First-principles data

tetragonal BiSr4NTe [I4mm], (001) face by r2SCAN+rVV10 → γ_surf 0.5 J/m²
orthorhombic Al2Ga2Bi2O9 [Pbam] by hybrid DFT (HSE06) → atomic volume 12 A^3/atom
orthorhombic Mn4Zr3Ge4 [Immm] by r2SCAN, from the optical spectrum → free-carrier plasma frequency ωp 1.77 eV
orthorhombic antiperovskite Ca3AsN by Boltzmann equation in r2SCAN+rVV10 → ratio of coherence conductivity κc to total lattice thermal conductivity κL at room temperature (BTE with the r2SCAN functional) 16.71 %, κL,max/κL,min at room temperature (r2SCAN, BTE) 1.09, minimum principal component of κph(300 K) from the BTE at the r²SCAN level 2.23 W m-1 K-1, average phonon broadening relative to mode frequency at room temperature from the BTE with the r2SCAN functional 2.77 %, κl,avg (300 K, phonon BTE, r2SCAN) 2.34 W m-1 K-1
rhombohedral Sn2BaP2 [R-3m] by r2SCAN, without spin-orbit coupling, averaged at 300 K → average hole effective mass 0.33 m0
BaSrBiSbO6 [R3], (10-11) surface by DFT (r2SCAN) (remark: perhaps lowered by a distortion) → γ_surf 0.8 J/m²
orthorhombic La3B2N4 [Immm], (101) face by DFT (r2SCAN) → γ_surf 1.3 J/m²
B2 CdY [Pm-3m] by PBEsol with the coupling to phonons → Sommerfeld coefficient 7.49 mJ/(mol K²)
SrRuO4 [I41/a], bands: r2scan by DFT (r2SCAN) → frontier d-band width W 0.80 eV, magnitude of the largest tight-binding hopping matrix element of the frontier d bands 0.067 eV, on-site energy spread within the frontier d manifold 0.11 eV
monoclinic Be2La2O5 [C2/c] by DFT (r2SCAN) → κL along the highest-κ direction at room temperature (r2SCAN, BTE) 2.88 W m-1 K-1
BiCuP2S6 [R-3] by r2SCAN+rVV10 → E_form -0.4 eV per atom
monoclinic Mo3Gd2O12 by derived from Berry phases for the Born charges (r2SCAN+U) → maximum principal-axis Born charge Z* for Mo 5.87 e
Al4SnSb2Te [I-42m], temperature: 300 by DFT (PBEsol) → largest eigenvalue of the κl tensor at room temperature (Peierls–Boltzmann equation, DFT-PBEsol) 20.63 W m-1 K-1, average κL at room temperature without isotope scattering (PBEsol, phonon BTE) 20.41 W m-1 K-1, proportion of heat-carrying phonon scattering caused by 4-phonon interactions at room temperature (Peierls-Boltzmann equation, DFT-PBEsol) 15.2 %, PBEsol BTE phonon MFP at 50% thermal conductivity accumulation at room temperature 320.1 nm, PBEsol lattice thermal conductivity κa at room temperature from the Peierls–Boltzmann equation 20.63 W m-1 K-1, lattice thermal conductivity along the b axis at room temperature from the Boltzmann transport equation with PBEsol 20.63 W m-1 K-1
cubic Zr2Gd2O7 [Fd-3m] by r2SCANh → site magnetic moment (max.) 6.88 μB, saturation magnetization 0.00 T, E(lowest non-FM order) − E(FM) -2 meV per magnetic atom
tetragonal PdHfMg [P4/nmm], pH: 7 by a Pourbaix diagram (r2SCAN, with tabulated energies of ions and oxides) → thermodynamic driving force for aqueous decomposition at pH 7 and a potential of 1.23 V 5.76 eV per atom, dissolved plus gaseous atom fraction on an O- and H-free basis (pH = 7, E = 1.23 V) 33 %, volume of oxygen-bearing solid decomposition products relative to the original volume at 1.23 V and pH 7 1.1
monoclinic VSiO3 [C2/c] by Boltzmann equation in r2SCAN+U (remark: without scattering by spins) → lattice thermal conductivity anisotropy κ_max/κ_min at room temperature (r2SCAN+U, BTE) 1.55, minimum over directions of the lattice thermal conductivity κl at room temperature from Boltzmann transport using r2SCAN with a Hubbard U correction 16.81 W m-1 K-1, average lattice thermal conductivity at room temperature (r2SCAN+U) 20.0 W m-1 K-1